Simulation summary

compound	space group	system	method	remark	result	observed
HP3-silicon disulfide	-	-	HSE06 hybrid DFT	-	lattice constant a 5.594 Å; lattice constant c 8.668 Å	a = 5.42, c = 8.718 Å (diffraction)
Au4SnSr	F-43m	potassium-on-strontium substitution (K_Sr), 1 out of 4	r2SCAN meta-GGA	doubtful	substitution energy 1.8 eV	-
SbSe8V4	I-4m2	neutral antisite vanadium on the selenium sublattice (7-fold site), 26-site supercell	PBEsol+DMFT	doubtful: a label or description may not fit the structure that was computed	largest lasting moment of a d shell in the paramagnet 1.500 μB; largest instantaneous moment of a d shell 2.285 μB	-
Ge2LaLi	Pnma	aluminum-on-germanium substitution (Al_Ge) (4-fold site), 1 out of 16	r2SCAN meta-GGA	-	density of states within about 0.4 eV of the Fermi level 0.261 states/eV per atom	-
Mn2Nb3Ru6Ta	I4mm	-	DFT (PBEsol)	-	density 11.01 g/cm³; mean distance to the nearest neighbour 2.658 Å; lattice constant a 4.431 Å; lattice constant c 18.07 Å; mean distance from Ta to its 14 nearest neighbours 2.871 Å; mean distance from Nb to its 14 nearest neighbours 2.872 Å	-
Cd3Hg2Te5	Imm2	(100) surface, 4.6 Å film	HSE06 hybrid DFT	-	theoretical band gap 2.4 eV	-
CoNi4Si10	C2/m	antimony-on-silicon substitution (Sb_Si) (site 1 of 5), 1 out of 30	DFT-LDA	-	density of states within about 0.4 eV of the Fermi level 0.262 states/eV per atom	-
CaCo5Zn7	C2	neutral zinc monovacancy (V_Zn) (next to 1 Ca, 6 Co and 7 Zn), 26-atom simulation cell, with respect to the elemental phases	PET-OMat-S (machine-learned potential)	-	defect formation energy 1.4 eV	-
Si6Sn	Cm	neutral silicon monovacancy (V_Si) (site 1 of 12), 42-site supercell	DFT (PBEsol)	doubtful: a label or description may not fit the structure that was computed	mean outward shift of the defect site's first shell of neighbours -0.573 Å; largest shift of a host atom 2.027 Å	-
titanium	C2/m	substitutional tantalum atom (Ta_Ti) (site 1 of 2), 1 out of 36	r2SCAN meta-GGA	-	density of states within about 0.4 eV of the Fermi level 1.262 states/eV per atom	-
(1 1 0)-oriented Sn3Te surface	P4/mmm	9.2-Å-thick slab	DFT (PBEsol)	-	work function 4.0 eV	-
LaPdNiGe2	P4/nmm	(100) surface, 4.2 Å film	DFT (PBEsol)	-	density of states within about 0.2 eV of the Fermi level 0.797 states/eV per atom	-
CaLaAuCu	F-43m	neutral La-on-Au antisite, 32-atom cell	r2SCAN meta-GGA	-	mean outward shift of the defect site's first shell of neighbours 0.179 Å; largest shift of a host atom 0.241 Å	-
Ba2InPPb	-	(010)-oriented film, roughly 10 angstroms thick, using the ordered phase's crystallographic axes, outermost indium atoms replaced by aluminum	r2SCAN meta-GGA	-	theoretical smallest direct gap 0.327 eV	-
Mn2AuS4	Fd-3m	neutral Au-on-S antisite, 28-atom cell	DFT (PBEsol)	-	mean outward shift of the defect site's first shell of neighbours 0.217 Å; largest shift of a host atom 0.481 Å	-
Ga5O8Zn	I-4m2	neutral hydrogen interstitial defect (H_i), 28-atom simulation cell, with respect to the elemental phases	r2SCAN meta-GGA	-	defect formation energy 0.4 eV	-
BiCa4ITe2	I4/mmm	-	r2SCAN meta-GGA	-	hole mass (harmonic mean over directions) 0.460 m_e	-
AgAu2	I4/mmm	neutral boron interstitial defect (B_i), 27-atom host supercell, Ag-rich regime	HSE06 hybrid DFT	doubtful: it includes the strain energy of another functional's geometry	defect formation energy 2.0 eV	-
Sc3NbPd12	P4/mmm	neutral Sc vacancy (site 1 of 2), 32-atom cell, from the pure elements	SOGGA11	doubtful: it includes the strain energy of another functional's geometry	defect formation energy 4.7 eV	-
gallium antimonide	-	carbon-on-gallium substitution (C_Ga), 1 out of 16	DFT (PBEsol)	-	theoretical gap between filled and empty levels 0.000 eV	-
Al2GaNP2	Imm2	-	DFT (PBEsol)	-	shear modulus (Hill average) 57.36 GPa; Young's modulus (Hill average) 145.7 GPa; Poisson's ratio (Hill average) 0.270; longitudinal speed of sound in a polycrystal 7.416 km/s; transverse speed of sound in a polycrystal 4.164 km/s; elastic Debye temperature 539.7 K	-
ClRhTe	C2/m	two-dimensional crystal, 1L nanosheet	r²SCAN+rVV10	-	theoretical band gap 1.4 eV	bulk ClRhTe (C2/m): band gap = 0.7 eV (295 K, transmission EELS excitation onset)
(1 0 0)-oriented AgPdSc surface	I4mm	8.5-Å-thick slab	mBEEF	-	theoretical band gap 0.0 eV	-
Rb2OsF2Br4	C2/m	Ta substituting for Os, 1 in 4	DFT (PBEsol)	-	net spin moment of the cell 5 μB; largest spin moment on one atom 0.987 μB	-
(1 0 0)-oriented Cd5OS4 surface	I-4m2	6.1-Å-thick slab	HISS	doubtful: the cells may differ in a second way, such as a distortion that only some of them made, so their differences needn't come from the stated change	theoretical smallest direct gap 2.436 eV	-
CoFeNi4Pt3	Cm	-	DFT (PBEsol)	-	net moment 0.9 μB/atom	-
ScMnGe	P-62m	(10-10) surface, 11.3 Å film	r2SCAN meta-GGA	-	theoretical band gap 0.0 eV	-
orthorhombic perovskite strontium hafnate	Pnma	magnesium-on-hafnium substitution (Mg_Hf), 1 out of 8	MS0	doubtful: it includes the strain energy of another functional's geometry	substitution energy 7.9 eV	-
(11-20)-oriented Co3Ir2Rh surface	P3m1	3.9-Å-thick slab	DFT (PBEsol)	-	density of states within about 0.2 eV of the Fermi level 1.472 states/eV per atom; spin polarisation near the Fermi level -25.94 %; largest spin moment on one atom 1.929 μB	-
K2HfH2F4	Amm2	-	DFT-LDA	-	energy of formation -2.7 eV/atom	-
Pd2Se3Sn	P-3	neutral palladium monovacancy (V_Pd) (next to 4 Se and 2 Sn), 36-site supercell	DFT-LDA	-	density of states within about 0.4 eV of the Fermi level 0.432 states/eV per atom	-
Ga5InSe5Te	-	neutral antisite indium on the gallium sublattice (In_Ga) (site 1 of 5) in a sheet, 36-site supercell	DFT (PBEsol)	doubtful	ionization energy 5.4 eV	-